Computed values

Compound	Space group	Case	experiment	Functional	Remark	Result
K3Ta2AsSe11	Cc	-	volume 27.78 Å³/atom (diffraction)	BEEF-vdW	-	volume 30.3 Å³/atom
ScNdO₃	Pnma	-	volume 12.91 Å³/atom (diffraction)	HSE06 hybrid DFT	-	volume 12.9 Å³/atom
Rh₃Hf	Pm-3m	-	-	r2SCANh	-	formation energy -0.87 eV/atom
alpha-FeP₄	-	-	-	vdW-DF2	-	formation energy -0.22 eV/atom
TlPbI3	Cmcm	-	-	optB88-vdW	-	formation energy -0.67 eV/atom
AlB2-type MnB₂	-	-	ordered moment 2.6 μB (for Mn, by neutron diffraction)	GGA-PBEsol	-	spin moment of Mn 2.06 μB
cubic BaTiO3	Pm-3m	-	BaTiO3 (tetragonal, P4mm): formation enthalpy -1641 kJ/mol	SCAN	-	formation energy -3.44 eV/atom
In₂Zn₂S₅	R3m	-	band gap 2.7 eV (IIIa, 300 K, direct, E perpendicular to c, absorption)	r2SCAN meta-GGA	-	calculated least direct gap 0.28 eV
zincblende AlAs	F-43m	-	shear modulus 42.4 GPa, Young's modulus 116 GPa, Poisson's ratio 0.3 (zincblende), C11 120.5 GPa (cubic, 298 K), C12 57.2 GPa (zinc blende, 300 K)	PBE+D3	-	isotropic shear modulus 40.6 GPa; isotropic Young's modulus 103 GPa; isotropic Poisson's ratio 0.266; elastic constant C11 109 GPa; elastic constant C12 55.0 GPa; elastic constant C13 55.0 GPa
CrB-type NbB	-	-	Debye temperature 566 K (0 K)	LAK	-	longitudinal speed of sound 8.51 km/s; transverse speed of sound 5.27 km/s; Debye temperature 761 K
marokite (Mn₂CaO₄)	-	-	-	optB86b-vdW	-	formation energy -2.31 eV/atom
chalcopyrite CdGeP₂	I-42d	r²SCAN-relaxed geometry	band gap 1.8 eV (chalcopyrite, 298 K)	r2SCAN0	-	calculated least direct gap 2.52 eV
Ni2TiIn	Fm-3m	-	-	r2SCAN+D3	-	spin moment of Ni 0.00 μB; spin moment of Ti 0.00 μB
chalcopyrite AlAgS₂	-	-	volume 20.80 Å³/atom (diffraction)	vdW-DF3-opt2	-	volume 21.1 Å³/atom
Li2BeF4	R-3	-	-	PBE0	-	calculated band gap 10.77 eV
BiVO₈Se₂	P2₁/c	-	-	optB88-vdW	-	lattice constant a 6.820 Å; lattice constant b 7.185 Å; lattice constant c 27.276 Å; cell angle β 90.38 degrees
type-II clathrate Na₃Si₁₇	-	-	a = 14.717 Å (single crystal, X-ray diffraction from)	r2SCAN meta-GGA	-	lattice constant a 14.706 Å
FeTe2O5Br	P21/c	-	-	BLYP	it relaxed far from the starting structure; in its own antiferromagnetic order	net magnetic moment 0.00 μB/atom
ZnY₂BaO₅	Pnma	-	-	GGA-PBE	-	formation energy -2.87 eV/atom
c-Zr3N4	I-43d	-	volume 10.94 Å³/atom (diffraction)	vdW-DF2	-	volume 12.1 Å³/atom
wurtzite CdSe	P6₃mc	-	a = 4.299, c = 7.01 Å (hexagonal)	vdW-DF-cx	-	lattice constant a 4.317 Å; lattice constant c 7.053 Å
brownmillerite Fe₂Ca₂O₅	-	-	ordered moment 4.5 μB (for Fe, 4.2 K)	PBE+D3	-	spin moment of Fe 3.45 μB
rutile NiF2	P42/mnm	-	a = 4.651, c = 3.084 Å (tetragonal)	vdW-DF-cx	-	lattice constant a 4.651 Å; lattice constant c 3.065 Å
red bronze Mo₃KO₉	C2/m	-	-	revTPSS	-	formation energy -1.95 eV/atom
LaTe₃	Cmcm	-	-	optB88-vdW	-	formation energy -1.11 eV/atom
Ta₂Ba₃Se₉	P2₁/c	-	-	RPBE	it relaxed far from the starting structure	formation energy -1.24 eV/atom
orthorhombic Sb₂S₃	-	-	-	PET-OMAD, harmonic, on a structure that the potential relaxed and DFT didn't	without LO-TO splitting	highest zone-center phonon frequency 318 cm-1
siderite (FeCO₃)	-	-	refractive index 1.79 (siderite, at 589 nm, mean of principal indices), size of the birefringence 0.242 (siderite, at 589 nm, uniaxial negative)	B3LYP	of the electrons alone, at long wavelengths	refractive index 1.80; birefringence 0.223
Ti₃GeC₂	P6₃/mmc	-	shear modulus 142 GPa (300 K, ultrasonic pulse echo), Young's modulus 340 GPa (300 K, ultrasonic pulse echo), Poisson's ratio 0.196 (300 K, resonant ultrasound spectroscopy)	LAK	-	isotropic shear modulus 138 GPa; isotropic Young's modulus 331 GPa; isotropic Poisson's ratio 0.201; elastic constant C11 370 GPa; elastic constant C12 93.6 GPa; elastic constant C13 95.5 GPa
NaSi₃BO₈	P-1	-	volume 11.30 Å³/atom (diffraction)	BEEF-vdW	-	volume 11.7 Å³/atom
Th₃N₄	R-3m	-	formation enthalpy -1315 kJ/mol, or -1.947 eV/atom (298 K)	GGA-PBEsol	-	formation energy -1.69 eV/atom
Rh₂Si	Pnma	-	a = 5.41, b = 3.93, c = 7.38 Å (X-ray diffraction, on the paper's own axes)	PBE0	-	lattice constant a 5.403 Å; lattice constant b 3.921 Å; lattice constant c 7.330 Å